DFT results

PET-OMat-S (machine-learned potential) run on gadolinium bismuthide (GdBi) [Fm3̄m, cubic] finished: atomic volume = 33 Å^3/atom
MACE-MPA-0+D3(BJ) (machine-learned potential) run on orthorhombic lanthanum scandate finished: atomic volume = 13 Å^3/atom; vs measured: volume 13.31 Å³/atom (diffraction)
GGA-PBEsol run on AgNi₂Sb [R3̄m, rhombohedral], external pressure of 4.5 GPa finished: atomic volume = 14 Å^3/atom
rev-vdW-DF2 run on PbSi3C3Sn [R3m] finished: atomic volume = 15 Å^3/atom
LDA run on LaHg2 [P6/mmm] finished: atomic volume = 24 Å^3/atom; vs measured: volume 25.83 Å³/atom (diffraction)
GGA-PBEsol run on Ti₂TaCo₃ [P4/mmm, tetragonal] finished: atomic volume = 13 Å^3/atom
GGA-PBE run on LaTiNSe₂ [I2₁2₁2₁, orthorhombic] finished: atomic volume = 20 Å^3/atom
r2SCAN+D3(BJ) run on InBP₂ [P3m1, trigonal] finished: atomic volume = 18 Å^3/atom
GGA-PBEsol run on Pd5TlAs [P4/mmm], +1% uniaxial strain along [100] finished: atomic volume = 16 Å^3/atom
CHGNet 0.3.0 (machine-learned potential) run on W₃MoGe₃Si₅ [Cm, monoclinic], -1.6% [001] uniaxial strain finished: atomic volume = 14 Å^3/atom
revPBE run on Li₄AsH [I4₁/a, tetragonal], -0.75% [001] uniaxial strain finished: atomic volume = 16 Å^3/atom
GGA-PBEsol run on LaCuS₂ [P2₁/c, monoclinic] finished: atomic volume = 20 Å^3/atom; vs measured: volume 20.70 Å³/atom (diffraction)